First-principles data

We ran r²SCAN on ScVCrGa in F-43m and found that its bulk modulus is 90 GPa.
When SrCaYInTe$_4$ in P2/m is calculated with HSEsol, the calculated band gap is 0.98 eV.
We ran HSE06 on SiC in Pm-3n and found that its volume is 12.5 Å³/atom. In the lab, SiC (R3m) shows a volume of 10.33 Å³/atom (diffraction).
We ran r2SCAN+rVV10 on trigonal Bi$_2$Ge$_2$Te$_5$ and found that its density is 7.14 g/cm³, its energy above competing phases is 35 meV/atom and its cohesive energy is 3.01 eV/atom. Measurements on it find a density of 7.17 g/cm³ (trigonal, 293 K, from X-ray cell).
We ran Boltzmann equation in PET-MAD, on a structure that the potential relaxed and DFT didn't on GaAlO3 in P63/mmc (temperature: 300, grain: 20) and found that its mean lattice thermal conductivity in grains of 20 nm at 300 K by the Boltzmann equation in a learned potential is 6.22 W/(m K).
We ran r2SCAN+U on Cu$_5$Pt$_4$O$_9$ in I-42m and found that its density is 9.74 g/cm³ and its energy above competing phases is 25 meV/atom.
We ran r²SCAN on the (107) surface of BiSc4Si2O4 in I4/mmm and found that its surface energy is 1.02 J/m2.
When Rb$_2$RuAs$_2$ in Ibam is calculated with r²SCAN, the largest atomic moment is 0.52 μB, the magnetisation is 0.00 T, the size of the spin polarisation at Fermi level is 0.00 % and the lead of parallel spins over the best other order is -14 meV per magnetic atom.
When Zn3(PO4)2 in P21/c is calculated with Boltzmann equation in r2SCAN, the share of the lattice thermal conductivity that is tunnelling between modes in r2SCAN at 300 K is 21 %, the ratio of the best direction's lattice thermal conductivity to the worst's at 300 K by the Boltzmann equation in r2SCAN is 1.33, the lattice thermal conductivity in its worst direction at 300 K by the Boltzmann equation in r2SCAN is 1.95 W/(m K), the mean width of the phonons, as a share of their frequency, in r2SCAN at 300 K is 3.9 % and the mean lattice thermal conductivity at 300 K by the Boltzmann equation in r2SCAN is 2.34 W/(m K).
When Co$_2$AlSi$_2$ in P-3m1 is calculated with r²SCAN, the energy of formation is -0.45 eV/atom.
We ran revTPSS on B2 CuBe and found that its net moment is 0.00 μB/atom.
When Ga$_2$V$_4$O$_{13}$ in C2/m is calculated with r2SCAN+U, the density is 4.16 g/cm³ and the energy above competing phases is 44 meV/atom.
We ran r²SCAN on ScZr$_4$C$_4$O in I4/mmm and found that its resistivity at 300 K of a square wire 8 nm wide in r2SCAN, with any correction for spin-orbit coupling is 37.5 μΩ cm, its Drude lifetime of the electrons at 300 K in r2SCAN, with any correction for spin-orbit coupling is 17.0 fs, its phonon-limited resistivity at 77 K by Ziman's formula in r2SCAN, with any correction for spin-orbit coupling is 1.15 μΩ cm, its plasma energy in r2SCAN, with any correction for spin-orbit coupling is 3.75 eV, its rise of the phonon-limited resistivity with temperature at 300 K is 0.496 % per K and its ratio of the highest to the lowest resistivity by direction in r2SCAN, with any correction for spin-orbit coupling is 5.95.
When ScTiSbO$_6$ in P312 is calculated with r²SCAN, the bulk modulus is 180 GPa.
We ran r²SCAN on AgHg$_3$ in P-6m2 and found that its spin polarisation of the current, negative for the minority spin is 0.00 %, its lowest plasma frequency of any direction is 6.13 eV, its highest plasma frequency of any direction is 7.06 eV, its resistivity times mean free path is 15.2 10⁻¹⁶ Ω m², its resistivity times mean free path, along the best axis is 14.9 10⁻¹⁶ Ω m² and its resistivity times mean free path, along the worst axis is 15.3 10⁻¹⁶ Ω m².
We ran r2SCAN+rVV10 on Cs$_5$InPb$_8$ in R-3m and found that its volume is 42.6 Å³/atom.
We ran r²SCAN on BiRh$_3$S$_6$ in P-31c and found that its density is 5.59 g/cm³, its energy above competing phases is 55 meV/atom and its cohesive energy is 4.15 eV/atom.
When IrTe$_2$ in P-1 is calculated with r2SCAN, for the best-conducting or the mean polarisation (remark: above a zero of ε1 at 0.83 eV that is too damped to count), the energy of the lowest plasmon for the best-conducting or the mean polarisation is 19.96 eV.
We ran r²SCAN on the (131) surface of Sc3SiTe2 in C2/m and found that its surface energy is 0.57 J/m2.
We ran r2SCAN+rVV10 on Tl4Ca3O9 in C2/m and found that its density is 8.14 g/cm³, its energy above competing phases is 7 meV/atom and its cohesive energy is 4.38 eV/atom.
We ran r2SCAN, from the Fermi surface on LiNb$_2$O$_4$ in P-3m1 and found that its mean plasma frequency is 2.71 eV.
We ran r²SCAN on Sc2MgB4N in R-3m and found that its bulk modulus is 178 GPa.
We ran r2SCAN+rVV10 on Hg$_4$Ga$_2$Te$_6$IBr in Pm and found that its volume is 34.4 Å³/atom.
When PbSn$_3$As$_4$ in Cmmm is calculated with r²SCAN (remark: with spin-orbit coupling), the energy above competing phases is 42 meV/atom.
We ran r2SCAN, from the optical spectrum on Mg$_{15}$Ti$_2$O$_{14}$NF$_4$ in Pm and found that its plasma energy of the free electrons is 2.04 eV.
When ScRu4Si3 in R-3m (spin-orbit: if heavy) is calculated with r²SCAN, the resistivity at 300 K of a square wire 8 nm wide in r2SCAN, with any correction for spin-orbit coupling is 36.3 μΩ cm.
We ran HSE06 on Zn$_2$In$_2$RhVO$_9$ in C2/m and found that its highest vibration at Γ, without the longitudinal shift, in HSE06 is 879 cm⁻¹.
When corundum-type Ga$_2$O$_3$ is calculated with r²SCAN, the density is 6.46 g/cm³, the energy above competing phases is 18 meV/atom and the cohesive energy is 4.91 eV/atom. As measured, Ga2O3 (R-3c) has a density of 6.44 g/cm³ (alpha). As measured, Ga2O3 (C2/m) has a cohesive energy of 4.94 eV per atom (heats of formation).
When Li2HfWN4 in Pc is calculated with r²SCAN, the net moment is 0.00 μB/atom.
When Hf$_6$O$_6$N$_6$Te in R-3 (temperature: 300) is calculated with Boltzmann equation in PET-MAD, on a structure that the potential relaxed and DFT didn't, the share of the lattice thermal conductivity that is tunnelling between modes at 300 K by the Boltzmann equation in a learned potential is 7.49 %, the share of the heat-carrying phonons' scattering that is by four-phonon collisions at 300 K by the Boltzmann equation in a learned potential is 5.2 %, the free path beyond which half of the heat is carried at 300 K by the Boltzmann equation in a learned potential is 48.1 nm, the lattice thermal conductivity along a at 300 K by the Boltzmann equation in a learned potential is 6.99 W/(m K), the lattice thermal conductivity along b at 300 K by the Boltzmann equation in a learned potential is 6.99 W/(m K) and the lattice thermal conductivity along c at 300 K by the Boltzmann equation in a learned potential is 7.27 W/(m K).
When SrCu$_2$Sn$_2$Te$_4$ (010) in Cm is calculated with r2SCAN+rVV10, the surface energy is 0.48 J/m2.
When BaNi$_3$O$_6$ in C2/m is calculated with HSE06, the calculated band gap is 2.10 eV.